Simulation summary

DFT (PBEsol) predicts that wolframite-type ScTaO4 (space group P2/c) (-2.4% uniaxial strain along [010]) has an average volume per atom of 11.5 A^3/atom. SOGGA gives Hg₃Zn₃Se₄Te₂ (space group P3m1) (+1% (0001) biaxial strain) an average volume per atom of 27.4 A^3/atom. r2SCAN meta-GGA predicts that Hf2SSeTe2 (space group Pmm2) (at 2 GPa) has an average volume per atom of 27.8 A^3/atom. HSE06 hybrid DFT gives Sc₇Ni₂Te₂ (space group Imm2) an average volume per atom of 21.5 A^3/atom. r2SCAN meta-GGA predicts that Ti₂Si₂O₇ (space group C2/m) (ε_[010] = +0.75%, uniaxial) (remark: doubtful: it relaxed to a cell whose proportions differ from the given one's by over 8%) has an average volume per atom of 11.1 A^3/atom. r2SCAN meta-GGA gives Cd₆SSeTe₄ (space group P3̄m1) an average volume per atom of 26.0 A^3/atom. MACE-MPA-0 (machine-learned potential) predicts that Au3TaTe4 (space group P-42m) (+1% biaxial strain in the (001) plane) (remark: doubtful: it relaxed to a cell whose proportions differ from the given one's by over 8%) has an average volume per atom of 31.7 A^3/atom. GFN1-xTB (tight binding) gives AlB₃NP₃ (space group Pm) an average volume per atom of 12.4 A^3/atom. r2SCAN+D3(BJ) predicts that α-SeO₂ (ε_[100] = -2.4%, uniaxial) has an average volume per atom of 14.4 A^3/atom. As measured, unstrained SeO2 (P42/mbc) has a volume of 14.75 Å³/atom (286 K, diffraction). DFT (PBEsol) predicts that Sr₂RhFeSi₂ (space group P4̄m2) has an average volume per atom of 23.0 A^3/atom. DFT (PBEsol) gives NaLi₂WO₄ (space group I4̄2m) an average volume per atom of 11.9 A^3/atom. rev-vdW-DF2 gives Sb₄SeS₂ (space group R3̄m) an average volume per atom of 26.7 A^3/atom.